ZnPd2SiO5 [P2221] / r2SCAN / average volume per atom: 12.4 Å^3/atom
Ge₂TaO₆ [#15] / r2SCAN / density: 7.19 g cm⁻³ / energy above the convex hull of competing phases: 53 meV/atom / cohesive energy E_c: 5.85 eV per atom
Ti₂TaN₂ [#2] / r2SCAN / density: 8.83 g cm⁻³ / energy above the convex hull of competing phases: 8 meV/atom / cohesive energy E_c: 6.94 eV per atom / N(E_F): 0.36 per eV per atom
TaFe5C [P4/mmm] / r2SCAN / magnetisation μ_0M computed with the r²SCAN functional: 1.80 T
CuCd4O5 [P-1], start: HSE06 / G0W0@HSE06 / E_g (G0W0/HSE06): 1.74 eV / minimum spin-conserving direct band gap (HSE06+G0W0): 1.78 eV / spin splitting of the conduction band edge (HSE06+G0W0): 0.00 eV / valence band edge spin splitting (HSE06+G0W0): 0.00 eV
Ni₉Ge [#65] / r2SCAN (remark: the magnetic order is undecided) / magnetic moment: 0.53 Bohr magnetons per atom
LiGeTe₂ [#2] / r2SCAN / ion-clamped dielectric constant (r²SCAN): 8.61
Ti5As2 [Pnma] / r2SCAN+rVV10 (remark: the magnetic order is undecided) / site magnetic moment (max.): 0.47 μ_B / magnetic polarization J: 0.03 T / absolute DOS spin polarization at E_F: 7 %
diarsenic tritelluride [#206] / r2SCAN+D4 / magnetic moment: 0.00 Bohr magnetons per atom
FeGa [Pnma], (210) surface / r2SCAN / surface energy: 1.13 J/m2
Au₂SnMoS₆ [#6] / r2SCAN+rVV10 / density: 6.13 g cm⁻³ / energy above the convex hull of competing phases: 104 meV/atom / cohesive energy E_c: 3.94 eV per atom
(101̄0) ScMo₂N₃ surface [#194] / r2SCAN / work function Φ: 3.67 eV
YTaVFe3 [R3m], double counting: fixed, bands: r2scan, kelvin: 600 / r2SCAN+DMFT at 600 K with a fixed double counting / spectral weight on magnetic ions normalised to the total at the poorer edge of the DMFT energy gap, assigned 0 if there is no gap or a broad band sets it: 0.00 %
(111) Cs₃Ba₂SrBi₃ surface [#38] / r2SCAN+rVV10 (remark: may be polar) / surface energy: 0.39 J/m2
Mg₄BAsSe₄ [#36] / PET-MAD, harmonic, on a structure that the potential relaxed and DFT didn't / wavenumber of the lowest-lying q = 0 optical phonon computed with an ML potential (negative for an unstable mode): 14 cm-1 / ω_max(Γ) (MLIP, no LO-TO splitting): 689 cm-1 / lowest vibrational wavenumber among modes that double the unit cell (machine-learned force field, negative when imaginary): 7 cm-1 / most negative phonon frequency (MLIP, 0 if no imaginary modes): 0 cm-1 / upper limit of the phonon spectrum predicted by an ML potential: 689 cm-1 / mean phonon frequency ⟨ω⟩ (MLIP): 215 cm-1
Sr2LaO3 [P-6m2] / r2SCAN / average volume per atom: 17.4 Å^3/atom
yttrium metaborate [#1] / HSE06 / calculated band-gap energy: 7.04 eV
(112) TaPtAs surface [#62] / PBEsol / work function Φ: 4.59 eV
Co₁₃Ni₁₀B₆ [#225], double counting: fixed, bands: pbesol, kelvin: 600 / PBEsol+DMFT at 600 K with a fixed double counting / spectral weight on magnetic ions normalised to the total at the poorer edge of the DMFT energy gap, assigned 0 if there is no gap or a broad band sets it: 0.00 %
(001) ordered Sn₀.₅Ge₀.₅ surface [#51] / r2SCAN / surface energy: 0.74 J/m2
Tl2SnS2 [P-3m1] / PBEsol / enthalpy of formation: -0.36 eV per atom
Y2Te3 [Pnma] / a learned potential, on a structure that the potential relaxed and DFT didn't / MLIP-relaxed volume (no DFT relaxation): 32.25 Å^3/atom / formation energy from a machine-learning potential on its own relaxed structure without DFT relaxation: -1.564 eV per atom / MLIP energy above competing phases (MLIP-relaxed structure, no DFT relaxation): 108 meV/atom
YNiZn₄ [#65] / r2SCAN / enthalpy of formation: -0.36 eV per atom
MgW2O6 [Pmn21] / r2SCAN+U / energy gain of the lowest magnetic state found (collinear or noncollinear) over the trial's own order: 0.0 meV per magnetic atom / noncollinear stabilization energy with the crystal structure held fixed: 0.0 meV per magnetic atom / energy gain of noncollinear order over the lowest collinear state: 0.0 meV per magnetic atom / stabilisation energy of non-coplanar magnetic order with respect to the lowest-energy planar or collinear order: 0.0 meV per magnetic atom / magnetization allowing for noncollinear spins: 0.00 T / m_net per magnetic atom (spins free to rotate): 0.00 μ_B
ZnCr₅N₄ [#63] / r2SCAN / G-modulus: 135 GPa / tensile modulus: 328 GPa
hexagonal phosphoric anhydride / r2SCAN+rVV10 / calculated minimum direct band gap: 6.49 eV
ZrSnS₃ [#62] / r2SCAN+rVV10 / density: 4.24 g cm⁻³ / energy above the convex hull of competing phases: -15 meV/atom / cohesive energy E_c: 5.04 eV per atom; vs experiment: density 4.302 g/cm³ (orthorhombic, calculated from X-ray cell)
Ca₃Fe₂Si₄O₁₄ [#15] / r2SCAN+U / density: 3.48 g cm⁻³ / energy above the convex hull of competing phases: 46 meV/atom
(100) Mg₃Co₂ surface [#213] / r2SCAN / surface energy: 1.18 J/m2
hcp strontium / r2SCAN / average volume per atom: 57.1 Å^3/atom; vs experiment: Sr (Fm-3m): volume 56.32 Å³/atom (diffraction)
GdTa₃O₉ [#11] / r2SCAN / density: 8.58 g cm⁻³ / energy above the convex hull of competing phases: -1 meV/atom / cohesive energy E_c: 7.41 eV per atom
clausthalite (lead monoselenide) / r2SCAN+rVV10 / B_0: 55 GPa; vs experiment: bulk modulus 54.1 GPa (298 K)